Calculated properties

| formula | symmetry | method | computed band gap [eV] | experiment |
|---|---|---|---|---|
| Ti3P (titanium phosphide) | I-4 | r2SCAN meta-GGA | 0.00 | - |
| InAlSe3 (indium aluminum selenide) | Cmc21 | DD-RSH-CAM with spin-orbit coupling | 2.36 | - |
| Bi4Ga2Se9 | C2/m | HSE06 hybrid DFT | 1.56 | - |
| gallium(III) sulfide (Ga2S3) | C2/m | HSE06 hybrid DFT | 1.68 | Ga2S3 (Cc): band gap 2.8 eV |
| kyawthuite (bismuth antimonate) | C2/c | HSE06 hybrid DFT | 4.29 | - |
| Ba2OS | P4/nmm | HSE06 hybrid DFT | 3.22 | - |
| HfSnN2 (hafnium tin nitride) | P4/nmm | HSE06 hybrid DFT | 0.80 | - |
| kalsilite (KAlSiO4) | P63 | HSE06 hybrid DFT | 6.30 | - |
| SrS2 | I4/mcm | HSE06 hybrid DFT | 2.34 | SrS2 (C2/c): band gap 2.47 eV (nanostructure, diffuse reflectance) |
| KNaLi12S7 (potassium sodium lithium sulfide) | P-6 | HSE06 hybrid DFT | 4.76 | - |
| MgRhSi (magnesium rhodium silicide) | Pnma | GGA-PBEsol | 0.00 | - |
| NH3OF4 | R3 | HSE06 hybrid DFT | 5.35 | - |
| P2O5 | Fdd2 | HSE06 hybrid DFT | 7.67 | P2O5 (amorphous): optical gap 8.6 eV (UV absorption edge) |
| PaRuB2 (protactinium ruthenium boride) | Pnma | r2SCAN meta-GGA | 0.00 | - |
| NaScTi2O6 (sodium scandium titanium oxide) | Pmn21 | HSE06 hybrid DFT | 4.30 | - |
| lithium zinc germanate (Li2ZnGeO4) | Pc | GW (G0W0@r2SCAN) | 6.19 | - |
| potassium trichlorostannate (KSnCl3) | R-3 | HSE06 hybrid DFT | 4.40 | - |
| ScI3 | P63/mmc | HSE06 hybrid DFT | 2.41 | - |
| LuCoSi (lutetium cobalt silicide) | Pnma | r2SCAN meta-GGA | 0.00 | - |
| Sb4O5 | Imm2 | HSE06 hybrid DFT | 3.10 | - |
| Ca7Mg5O24Te4 | R3 | HSE06 hybrid DFT | 5.04 | - |
| 3R-molybdenum disulfide | - | HSE06+D3 | 1.24 | - |
| TlSnVO4 (thallium tin vanadium oxide) | R3m | HSE06 hybrid DFT | 3.40 | - |
| pyrargyrite silver thioantimonite | - | DD-r2SCANH with spin-orbit coupling | 1.80 | optical gap 1.93 eV (pyrargite, single crystal, 300 K, absorption edge) |
| Rb2HgTe2 (rubidium mercury telluride) | Ibam | r2SCAN meta-GGA | 1.58 | - |
| K2NaScO3 (potassium sodium scandium oxide) | Cmme | HSE06 hybrid DFT | 4.31 | - |
| Li2HgO2 | I4/mmm | HSE06 hybrid DFT | 2.11 | - |
| TiRuGe (titanium ruthenium germanide) | Ima2 | r2SCAN meta-GGA | 0.00 | - |
| ThHf2W2Al18 intermetallic | Fd-3m | r2SCAN meta-GGA | 0.00 | - |
| SbSiTe3 | R-3 | r2SCAN+D4 | 0.77 | band gap 0.6 eV (powder, optical absorption edge) |
| La4PSe2Si2 | P-3m1 | GGA-PBEsol | 0.00 | - |
| CsYTe2 (cesium yttrium telluride) | P63/mmc | HSE06 hybrid DFT | 2.00 | - |